First-principles data

formula	space group	system	theory	result	experimental value
PbZnTe2	P-4m2	-	PBE+D3	formation energy per atom -0.24 eV/atom	-
HgCd3S3Se	P3m1, no. 156	-	WC	harmonic mean of the directional hole effective masses 0.181 m0	-
Mg2Pb3Se5	I4/mmm	+1.6% uniaxial strain along [100], other dimensions held	HSE03	calculated direct band gap 1.070 eV	-
FeB-type titanium monosilicide	-	biaxial ε∥ = +3.6%, (001) plane	GGA-PBEsol	elastic strain energy 34.98 meV atom⁻¹; mean in-plane stress σ∥ (positive = tensile) 10.15 GPa	-
YSc2In2N5	Cm, no. 8	biaxial ε∥ = -2%, (001) plane	GGA-PBE	longest N–neighbour distance in the first coordination sphere 2.532 Å; lattice strain Δd/d0 of the (001) planes 1.648 %	-
Ta2W3N5	Cm, no. 8	biaxial ε∥ = -1.5%, (010) plane	r²SCAN	average volume per atom 10.3 A^3/atom	-
B2NP	P-3m1, no. 164	-	rev-vdW-DF2	a-axis lattice constant 2.646 Å; unit cell dimension c 5.174 Å; mass density 3.526 g/cc; mean nearest-neighbour (NN) spacing 1.931 Å	-
B1 hafnium nitride	-	10 GPa	r²SCAN	average volume per atom 11.1 A^3/atom	HfN (Fm-3m) at ambient pressure: volume = 11.53 Å³/atom (diffraction)
InBSb2	P3m1, no. 156	-	GGA-PBEsol	average volume per atom 24.0 A^3/atom	-
hexagonal close-packed tin	-	initial structure: hcp	MACE-MPA-0 (machine-learned potential)	average volume per atom 27.5 A^3/atom	Sn (I41/amd): volume = 27.05 Å³/atom (diffraction)
Hf3Ge3N8	R-3m, no. 166	-	PET-OMAD-S (machine-learned potential)	average volume per atom 11.6 A^3/atom	-
In4Ga3AlN8	Pm, no. 6	-	PET-OMAD-S (machine-learned potential)	lowest q = 0 optical phonon frequency ν_opt (minus sign if imaginary) 76.28 cm^-1	-
K2AgF4	I4/mmm	-1.5% biaxial strain in the (110) plane	PET-MAD-S 1.6 (machine-learned potential)	average volume per atom 17.3 A^3/atom	unstrained K2AgF4 (Cmce): volume = 17.95 Å³/atom (200 K, diffraction)
InGaN2	P3m1	-	r²SCAN+rVV10	average volume per atom 13.4 A^3/atom	-
Ga5AlAs6	P-4m2	at 6 GPa	r²SCAN	average volume per atom 21.2 A^3/atom	-
VPd3	I4/mmm	-	GGA-PBEsol	electronic DOS in a window of about ±0.2 eV centered on the Fermi energy 0.990 states/eV per atom; degree of spin polarisation around EF 66.86 %; largest on-site spin moment 0.971 μB	-